DFT results

crystal  space group  case  functional  remark  result  experiment
MnFe3  #65  -  PET-OMat-S (machine-learned potential)  -  volume 11.3 Å³ per atom  -
ordered Si0.5Ge0.25Sn0.25  #160  -  DFT (PBE)  -  lattice constant a 4.112 Å; lattice constant c 20.34 Å; density 4.140 g/cm³; mean distance to the nearest neighbour 2.477 Å; shortest distance between two atoms other than H 2.421 Å  -
SnGe2Si3N8  #6  -  r2SCAN meta-GGA  -  mean distance from Sn to its 4 nearest neighbours 1.971 Å; mean distance from Ge to its 4 nearest neighbours 1.839 Å  -
hexagonal delafossite copper scandium oxide  -  (11-20) facet, slab thickness = 8.0 Å  DFT (PBEsol)  -  surface energy 1.14 J/m²  -
CuPt-ordered In0.5Ga0.5Sb  -  (11-20) facet, slab thickness = 9.1 Å  AM05  -  electron affinity 3.73 eV  -
AuAg  #166  -  SCAN  -  density of states within about 0.2 eV of the Fermi level 0.279 states/eV per atom; mean Fermi velocity 13.65 10⁵ m/s  -
sodium thiophosphate  -  slab model of the (001) surface, ≈14-Å-thick layer with the outermost S substituted by Te, indices in the ordered crystal's lattice basis  DFT (PBE)  -  ionization potential 5.53 eV  -
Cs2NaScF6  Fm-3m  (110) surface, 12.1 Å film  DFT (PBE)  doubtful: it includes the strain energy of another functional's geometry  surface energy 0.40 J/m²  -
hexagonal tungsten trioxide  #191  neutral oxygen vacancy (V_O) (site 2 of 2), W-rich case, periodic cell with 24 atoms  DFT (PBE)  -  defect formation energy 1.03 eV  -
B1 lithium chloride  -  magnesium substitutional on lithium (Mg_Li), substitution level 1/16  DFT (PBEsol)  -  substitution energy 3.18 eV  -
AlB2-type titanium diboride  #191  vanadium substitutional on titanium, substitution level 1/8  optB86b-vdW  -  density of states within about 0.4 eV of the Fermi level 0.191 states/eV per atom  -
AuInTe2  #156  (11-20) facet, slab thickness = 6.8 Å  MACE-MPA-0 (machine-learned potential)  -  surface energy 0.19 J/m²  -
HfWN2  P-6m2  (11-20) surface, 7.3 Å film  PET-OMAD-S (machine-learned potential)  -  surface energy 1.01 J/m²  -
In  -  (0001) film, about 8 Å thick, with Ge for the outermost In  DFT (PBE)  -  work function 4.45 eV  -
SrCaIr3O8  R3m  N substituting for O (site 3 of 4), 1 in 16  DFT (PBEsol)  -  substitution energy 2.90 eV  -
NiO  R-3m  under -3% of biaxial strain in the (0001) plane  PBEsol0  -  calculated widest gap near the Fermi level 5.049 eV; calculated gap between filled and empty levels 5.049 eV; largest spin moment on one atom 1.639 μB  unstrained NiO (R-3m): band gap = 4.0 eV (powder, O K-edge x-ray emission and absorption); unstrained NiO (rhombohedral, R-3m): ordered moment = 2 μB (for Ni, neutron diffraction)
ordered Hf0.5Ti0.5Si  #26  (010) facet, slab thickness = 10.3 Å  optB88-vdW  doubtful: it includes the strain energy of another functional's geometry  surface energy 2.47 J/m²  -
LiMg2Ag  #225  -  revTPSS  -  calculated band gap 0.00 eV  -
ordered MoS1.5Se0.5  #156  neutral sulfur-on-molybdenum antisite defect (S_Mo) (next to 6 S), supercell size: 24 atoms  r2SCAN+D3(BJ)-ATM  doubtful: the moment doesn't fit the electron count, so bands are partly filled on this k-mesh  net spin moment of the cell 1.125 μB; largest spin moment on one atom 0.169 μB  -
TiNbGe2Si2  #22  (110) facet, slab thickness = 8.5 Å  rev-vdW-DF2  -  work function 4.35 eV  -
GeSiC  #12  -  GFN1-xTB (tight binding)  -  density of states within about 0.4 eV of the Fermi level 0.106 states/eV per atom  -
HfZr3Si4Se2S2  #107  -  PET-OMAD-S (machine-learned potential)  -  energy of formation -1.23 eV per atom  -
manganese diboride  #191  -  DFT (PBE)  not the ground state  volume 7.6 Å³ per atom  volume = 7.92 Å³/atom (diffraction)
ordered Ga0.5Al1.5O3  #8  neutral oxygen vacancy (V_O) (site 1 of 6), supercell size: 30 atoms, reference: pure elements  DFT (PBEsol)  -  defect formation energy 6.56 eV  -
Bi2Sb2S3TeSe2  #6  -  MACE-MPA-0+D3(BJ) (machine-learned potential)  -  volume 27.0 Å³ per atom  -
HfTa2NbC4  #65  -  DFT (PBE)  -  density of states within about 0.4 eV of the Fermi level 0.309 states/eV per atom; shear modulus (Hill average) 209.4 GPa; Young's modulus (Hill average) 509.1 GPa; Poisson's ratio (Hill average) 0.216  -
W2Mo2S7Se  Pm  neutral W-on-Mo antisite (next to 6 S), 24-atom cell  DFT (PBE)  -  calculated widest gap near the Fermi level 0.832 eV; calculated gap between filled and empty levels 0.832 eV  -
YSc2InN4  #119  -  RPBE  -  mean electron mass 0.30 electron masses  -
In6Se5S  #8  -  PBE+D3(BJ)  -  mean electron mass 0.07 electron masses  -
ordered In0.5Al0.5N  #156  (11-20) facet, slab thickness = 6.6 Å  PET-OMAD-S (machine-learned potential)  -  surface energy 1.49 J/m²  -
PdAu  R-3m  Ag substituting for Au, under +0.8% of biaxial strain in the (0001) plane ({111} on the underlying cubic axes), 25% Ag  DFT (PBEsol)  -  lattice constant a 2.840 Å; lattice constant c 13.56 Å; mean distance from the doped site to its 12 nearest neighbours 2.816 Å; change in volume per atom -0.433 %  -
C54 TiGe2  Fddd  (100) surface, 5.1 Å film  DFT (PBE)  -  surface energy 0.90 J/m²  -